At the GAM level, VNi2Ga (space group No. 123) shows a density of states within about 0.2 eV of the Fermi energy of 0.991 states/eV per atom and a mean magnitude of the group velocity on the Fermi surface of 3.075 10⁵ m/s.
At the r²SCAN level, a ruthenium atom occupying a cobalt lattice site (RuCo) in CoPtGe2 (space group No. 11) (1 out of 8) shows an a-axis length of 5.397 Å, a unit cell dimension b of 3.547 Å, a length of lattice vector c of 6.163 Å, an average bond length at the dopant site (8 nearest neighbors) of 2.556 Å and a volume change per atom of 1.071 %.
At the r²SCAN level, Rb2AuCl(10-10) surface (space group No. 166) (film 6.8 angstroms in thickness) shows a CBM depth below vacuum of 2.87 eV.
According to GGA-PBEsol, neutral antisite tin on the gold sublattice (SnAu) (6-fold site) in Au7GaSn2Sb2 (space group No. 139) (vs. pure elements, 24 atoms/cell) (remark: doubtful) has a defect formation enthalpy ΔHf of 0.31 eV.
According to EAM (force field), CoPd3Ni3 (space group Imm2) has a V/N of 12.8 Å³/atom.
According to optPBE-vdW, MgAg3Zn3(0001) surface (space group No. 176) (film 9.0 angstroms in thickness) has a density of states within about 0.2 eV of the Fermi energy of 0.417 states/eV per atom.
At the r²SCAN level, BaMgAsF(100) surface (space group No. 129) (film 6.5 angstroms in thickness) shows an ionization potential of 3.65 eV.
At the r²SCAN level, the neutral iridium vacancy (Vac_{Ir}) (next to 10 Ir and 2 V) in VIr8 (space group No. 139) (vanadium-rich, 27 atoms/cell) shows a defect formation enthalpy ΔHf of 2.19 eV.
At the HSE level, the (100) surface of ScCuOS (space group P4/nmm) (14.4 Å film) (remark: doubtful: the cells may differ in a second way, such as a distortion that only some of them made, so their differences needn't come from the stated change) shows a surface energy γ of 0.57 J/m^2.
At the r2SCAN+SOC level, the neutral magnesium vacancy (VMg) in MgAuCu2 (space group No. 123) (32-atom host supercell) shows a density of states within about 0.4 eV of the Fermi energy of 0.307 states/eV per atom.
According to DFT-LDA, wurtzite MnTe(11-20) surface (film 6.6 angstroms in thickness) (remark: not the ground state) has a calculated VBM–CBM gap of 0.00 eV. As measured, MnTe (P63mc) has a band gap of 2.5 eV (film, 100 nm, Tauc plot from transmittance and reflectance).
According to r2SCAN+SOC, Pt6AuCu5(010) surface (space group No. 71) (film 10.9 angstroms in thickness) has a density of states within about 0.2 eV of the Fermi energy of 0.933 states/eV per atom.
According to GGA-PBEsol, IrNi(10-10) surface (space group No. 166) (film 5.3 angstroms in thickness) has a work function Φ of 5.13 eV.
At the GGA-PBEsol level, Sc4PtCu2Al (space group R-3m) shows a minimum optical phonon frequency ω_min at the Γ point (imaginary modes negative) of 60.97 cm-1.
According to vdW-DF2, SbNO (space group No. 9) has a V/N of 21.5 Å³/atom.
According to GGA-PBEsol, MgAgCl3 (space group No. 162) has a ΔEf of -1.32 eV atom⁻¹.